Q: What does DFT (r2SCAN) give for O4 Se1 Si1 Y2 in Pbcm (remark: without LO-TO splitting)?
A: The highest zone-center phonon frequency is 976 cm⁻¹.

Q: What does DFT (r2SCAN) give for Ag1 Ga1 S4 Si1 in I4̄ (remark: without LO-TO splitting)?
A: The highest zone-center phonon frequency is 523 cm⁻¹.

Q: What does r2SCAN+U give for BaMn(SO4)2 in P321 (remark: without LO-TO splitting)?
A: The highest zone-center phonon frequency is 1176 cm⁻¹.

Q: What does r2SCAN+rVV10 give for tungsten disulfide in P6̄m2 (remark: without LO-TO splitting)?
A: The highest zone-center phonon frequency is 442 cm⁻¹.
Experiment gives WS2 (P63/mmc) a highest zone-centre phonon of 438.3 cm⁻¹ (powder, 300 K, infrared reflectance).

Q: What does DFT (r2SCAN) give for O4 Ru1 Sr1 in I4₁/amd (remark: without LO-TO splitting)?
A: The highest zone-center phonon frequency is 876 cm⁻¹.

Q: What does DFT (r2SCAN) give for cubic bismuth stannate (remark: has imaginary modes; without LO-TO splitting)?
A: The highest zone-center phonon frequency is 714 cm⁻¹.

Q: What does DFT (r2SCAN) give for Bi1 Ga1 Pd2 Zr2 in I4̄2d (remark: without LO-TO splitting)?
A: The highest zone-center phonon frequency is 216 cm⁻¹.

Task: estimate the r2SCAN+rVV10 result for Ag1 Nb1 Rb2 Se4 in Fddd (remark: without LO-TO splitting).
Answer: highest zone-center phonon frequency 322 cm⁻¹

Q: What does r2SCAN+rVV10 give for In3 La2 Te6 Y1 in C2/m (remark: without LO-TO splitting)?
A: The highest zone-center phonon frequency is 157 cm⁻¹.

Q: What does r2SCAN+U give for Ca1 O3 V1 in P1̄ (remark: has imaginary modes; without LO-TO splitting)?
A: The highest zone-center phonon frequency is 708 cm⁻¹.

Q: What does DFT (r2SCAN) give for Ge3 Ta5 in I4/mcm (remark: without LO-TO splitting)?
A: The highest zone-center phonon frequency is 291 cm⁻¹.

Task: estimate the DFT (r2SCAN) result for Pb5(PO4)3Br in P63/m (remark: has imaginary modes; without LO-TO splitting).
Answer: highest zone-center phonon frequency 1089 cm⁻¹

Task: estimate the r2SCAN+U result for α-BaV₂(P₂O₇)₂ (remark: without LO-TO splitting).
Answer: highest zone-center phonon frequency 1243 cm⁻¹

Q: What does DFT (r2SCAN) give for MgSi(BO3)2 in R-3 (remark: without LO-TO splitting)?
A: The highest zone-center phonon frequency is 1266 cm⁻¹.

Q: What does r2SCAN+U give for Mn2 O6 Sn1 Zn1 in R3 (remark: without LO-TO splitting)?
A: The highest zone-center phonon frequency is 619 cm⁻¹.

Task: estimate the DFT (r2SCAN) result for Nd2 S5 Sn1 in Pbam (remark: without LO-TO splitting).
Answer: highest zone-center phonon frequency 337 cm⁻¹

Q: What does r2SCAN+U give for Sr6Ni5O15 in R32 (remark: without LO-TO splitting)?
A: The highest zone-center phonon frequency is 680 cm⁻¹.

Task: estimate the DFT (r2SCAN) result for Al1 B1 H3 Na1 O10 P2 in C2/c (remark: has imaginary modes; without LO-TO splitting).
Answer: highest zone-center phonon frequency 3571 cm⁻¹

Q: What does DFT (r2SCAN) give for Bi1 La1 O4 in C2/c (remark: without LO-TO splitting)?
A: The highest zone-center phonon frequency is 625 cm⁻¹.

Task: estimate the DFT (r2SCAN) result for LiB in P63/mmc (remark: has imaginary modes; without LO-TO splitting).
Answer: highest zone-center phonon frequency 1403 cm⁻¹

Q: What does r2SCAN+U give for Ga2 O4 V1 in Imma (remark: without LO-TO splitting)?
A: The highest zone-center phonon frequency is 687 cm⁻¹.

Q: What does DFT (r2SCAN) give for Li1 O5 S2 Ti2 Y2 in Immm (remark: without LO-TO splitting)?
A: The highest zone-center phonon frequency is 578 cm⁻¹.

Q: What does r2SCAN+rVV10 give for Bi4 Cu3 La3 in I4̄3d (remark: without LO-TO splitting)?
A: The highest zone-center phonon frequency is 162 cm⁻¹.

Task: estimate the DFT (r2SCAN) result for LiUNbO6 in P21/c (remark: without LO-TO splitting).
Answer: highest zone-center phonon frequency 920 cm⁻¹

Task: estimate the DFT (r2SCAN) result for FeB-type manganese monoboride in Pnma (remark: without LO-TO splitting).
Answer: highest zone-center phonon frequency 776 cm⁻¹

Task: estimate the DFT (r2SCAN) result for BaZn3In2O7 in P63mc (remark: has imaginary modes; without LO-TO splitting).
Answer: highest zone-center phonon frequency 646 cm⁻¹

Q: What does DFT (r2SCAN) give for Sc2Ti2O5S2 in I4/mmm (remark: has imaginary modes; without LO-TO splitting)?
A: The highest zone-center phonon frequency is 881 cm⁻¹.

Task: estimate the r2SCAN+rVV10 result for C₁₄H₁₂CdN₈S₂ in P1̄ (remark: without LO-TO splitting).
Answer: highest zone-center phonon frequency 3194 cm⁻¹

Q: What does r2SCAN+rVV10 give for Bi1 Na1 in P4/mmm (remark: has imaginary modes; without LO-TO splitting)?
A: The highest zone-center phonon frequency is 167 cm⁻¹.

Q: What does DFT (r2SCAN) give for CaAl2Si6O16 in P1 (remark: without LO-TO splitting)?
A: The highest zone-center phonon frequency is 1205 cm⁻¹.

Task: estimate the r2SCAN+U result for Co1 O6 Sr3 Y1 in R3̄c (remark: without LO-TO splitting).
Answer: highest zone-center phonon frequency 585 cm⁻¹

Q: What does DFT (r2SCAN) give for C1 Ga4 O4 in Cmc2₁ (remark: without LO-TO splitting)?
A: The highest zone-center phonon frequency is 807 cm⁻¹.